First-principles data

Within HSE06, SrGeTe2 (P4/mmm) (using the CaGeTe2 cell parameters) is found to have a calculated E_gap of 1.15 eV. GeSc2S2Te2 (Pmm2) was studied in r2SCAN (remark: doubtful: the gap is so narrow that the bands may be crossed or inverted), where its calculated lowest direct band-gap energy E_dir equals 0.427 eV. β-krypton difluoride (pressure: 1 GPa) was studied in HSE06+D3, where its lattice constant a equals 4.537 Å, its lattice parameter c equals 5.693 Å, its theoretical density equals 3.451 g cm⁻³, its average nearest-neighbor distance equals 1.874 Å, its min. Kr–1NN distance equals 1.874 Å and its longest Kr bond length in the first coordination shell equals 1.874 Å. In experiments on KrF2 (P42/mnm) at ambient pressure, a = 4.585, c = 5.827 Å (193 K). In experiments on KrF2 (tetragonal) at ambient pressure, the density is 3.24 g/cm³ (298 K). Within PBEsol+SOC, Fe5ZrSc4 (P4/mmm) (pressure: 6 GPa) is found to have a calculated E_gap of 0.00 eV.